Calculated properties

[r2SCAN meta-GGA] Zn4RuTi [F-43m, No. 216]: volume = 13.6 Å³/atom
[r2SCAN meta-GGA] FeSrGe2 [P2_1/m, No. 11]: volume = 20.9 Å³/atom
[r2SCAN meta-GGA] MnLiNaSe2 [P3m1, No. 156]: volume = 21.7 Å³/atom
[r2SCAN meta-GGA] GaRuFeTi [I-4m2, No. 119]: volume = 13.4 Å³/atom
[r2SCAN+U+rVV10] FeHgBr4 [P-42c, No. 112]: volume = 31.5 Å³/atom
[r2SCAN meta-GGA] BaPbCu2F8 [I422]: volume = 15.5 Å³/atom
[r2SCAN meta-GGA] Sr2CeF8 [I-42m]: volume = 16.9 Å³/atom
[r2SCAN meta-GGA] TcYbO3 [R3c, No. 161]: volume = 12.0 Å³/atom
[r2SCAN+rVV10] K2CeCrSe4 [P2/m]: volume = 27.2 Å³/atom
[r2SCAN+rVV10] PuCs2Cl6 [Fm-3m, No. 225]: volume = 31.8 Å³/atom; vs measured: PuCs2Cl6 (P-3m1): volume = 32.26 Å³/atom (diffraction)
[r2SCAN+rVV10] CsNaTiBr6 [P312]: volume = 37.8 Å³/atom
[r2SCAN meta-GGA] Ag2AuGa [Pnma]: volume = 17.6 Å³/atom
[r2SCAN meta-GGA] AgMg5Y6 [Cmmm, No. 65]: volume = 27.0 Å³/atom
[r2SCAN meta-GGA] La2CoAl4Ge2 [I4/mmm]: volume = 20.1 Å³/atom
[r2SCAN meta-GGA] YMgZr [Pmmn]: volume = 26.4 Å³/atom
[r2SCAN+U] BaCr2Nb2O11 [C2]: volume = 15.4 Å³/atom